* cubic ordered Zn0.5Cd0.5Al2O4 [F-43m], pressure: 8 GPa: r2SCAN meta-GGA average volume per atom 9.6 Å3/atom
* Hf3Fe [P4/mmm]: DFT-LDA total magnetic moment per atom 0.04 μ_B/atom
* rhombohedral DyKO2 [R-3m]: SevenNet-0 (machine-learned potential) formation energy -2.80 eV/atom
* AgZnIn2 [R-3m], +2.4% biaxial strain in the (0001) plane, other dimensions held: DFT-LDA density of states N(E) averaged over approximately E_F ± 0.2 eV 0.337 states/eV per atom
* orthorhombic AgPd [Pmmn]: MS1 mean Fermi speed 4.008 10⁵ m/s
* monoclinic IrTa9 [C2/m]: vdW-DF-C09 (remark: doubtful: it includes the strain energy of another functional's geometry) formation energy -0.17 eV/atom
* Ga4SiC4 [P63mc]: GGA-PBEsol K_0 159 GPa
* triclinic C36H30Te6 [P-1]: GGA-PBEsol (remark: doubtful: it includes the strain energy of another functional's geometry) formation energy 0.13 eV/atom
* trigonal Ge3Sn8C [P3m1]: HSE06 hybrid DFT density of states N(E) averaged over approximately E_F ± 0.4 eV 0.093 states/eV per atom
* triclinic Sb4O2S2TeSe [P-1], ordering with P-1 symmetry, 100% of pairs unlike: PBEsol+D3(BJ) (remark: doubtful: it includes the strain energy of another functional's geometry) energy difference ΔE with respect to the Cm ordered configuration 0.441 meV/atom
* tetragonal SnLa3O2 [I4/mmm]: MACE-MPA-0 (machine-learned potential) stiffness matrix element C11 69.44 GPa, stiffness matrix element C12 130.8 GPa, stiffness matrix element C13 37.02 GPa, stiffness matrix element C33 129.3 GPa, stiffness matrix element C44 11.35 GPa
* chalcopyrite CuAlS2 [I-42d]: vdW-DF3-opt1 average volume per atom 18.2 Å3/atom; vs lab value: volume = 18.38 Å³/atom (diffraction)
* tetragonal Ni4Pd3Pt [I4/mmm]: SevenNet-l3i5 (machine-learned potential) stiffness matrix element C44 96.58 GPa, ν_VRH 0.339, isotropic aggregate V_P 4.810 km/s, polycrystalline transverse sound velocity 2.375 km/s, θ_D from elastic constants 334.4 K
* InAl3P2SbAs [Cm]: r2SCAN meta-GGA average volume per atom 24.3 Å3/atom
* tetragonal Ni6FeW [P4/mmm]: DFT-LDA density of states N(E) averaged over approximately E_F ± 0.2 eV 1.264 states/eV per atom, spin polarization P close to the Fermi level -44.14 %, maximum site-projected spin moment 2.805 μ_B
* ZrNb2C2 [Immm]: HSE06 hybrid DFT formation energy -0.82 eV/atom
* orthorhombic B7N3P3As [Imm2], pressure: 8 GPa: GFN1-xTB (tight binding) calculated band gap E_g 1.83 eV
* hexagonal Ni3Sb [P63/mmc], pressure: 15 GPa: HSE06 hybrid DFT calculated band gap E_g 0.00 eV
* Sc2S3 [Fddd]: GGA-PBEsol average volume per atom 20.5 Å3/atom
* Ag2MnF6 [C2/m]: vdW-DF-C09 (remark: doubtful) directional harmonic mean hole mass ⟨1/m_h*⟩⁻¹ 3.637 mₑ
* monoclinic AlGa2P3 [Cm], pressure: 1 GPa: r2SCAN meta-GGA a 14.27 Å, b 3.835 Å, unit-cell edge length c 9.167 Å, volumetric mass density 3.570 g cm⁻³, avg. NN distance r_NN 2.351 Å, shortest P–neighbor distance in the first coordination shell 2.349 Å
* Sc3IrRhSn [I4/mmm]: GGA-PBEsol average volume per atom 18.3 Å3/atom
* tetragonal MoZr2Ge2 [P4/mbm], keeping the Ti2MoGe2 lattice: r2SCAN meta-GGA density of states N(E) averaged over approximately E_F ± 0.2 eV 0.256 states/eV per atom, G_VRH 149.0 GPa, VRH-averaged elastic modulus E 378.7 GPa, stiffness matrix element C11 445.9 GPa, stiffness matrix element C12 201.5 GPa, stiffness matrix element C13 197.7 GPa
* orthorhombic PdPtFeMn [Imm2]: MACE-MPA-0 (machine-learned potential) G_VRH 70.93 GPa, VRH-averaged elastic modulus E 185.3 GPa, highest phonon frequency at q = 0 for the cell used in the calculation 221.9 cm⁻¹, ν_VRH 0.306, isotropic aggregate V_P 4.631 km/s, polycrystalline transverse sound velocity 2.448 km/s
* Pb4ZnS3Se2 [I4mm]: PET-OMat-S (machine-learned potential) (remark: without LO-TO splitting) highest optical phonon frequency at Γ 238 cm⁻¹
* tetragonal Ni2TiSi3 [I4/mmm]: GGA-PBEsol density of states N(E) averaged over approximately E_F ± 0.4 eV 0.450 states/eV per atom
* Zr2N2O [I4/mmm], +3% biaxial strain in the (100) plane: GGA-PBEsol (remark: doubtful) directional harmonic mean hole mass ⟨1/m_h*⟩⁻¹ 0.802 mₑ
* orthorhombic MnCrW [Imma]: GGA-PBEsol density of states N(E) averaged over approximately E_F ± 0.2 eV 1.474 states/eV per atom
* trigonal BiNa2RbFr3As [P3m1]: GGA-PBEsol formation energy -0.31 eV/atom
* MnMoPtNi [Pmmm]: MACE-MPA-0 (machine-learned potential) lowest zone-center optical phonon frequency (negative if imaginary) 103.0 cm⁻¹
* NiReS4 [Cmmm]: PET-OMat-S (machine-learned potential) lowest zone-center optical phonon frequency (negative if imaginary) -81.41 cm⁻¹
* ZnAu2Ga [P63/mmc], at 5 GPa: vdW-DF3-opt2 density of states N(E) averaged over approximately E_F ± 0.2 eV 0.192 states/eV per atom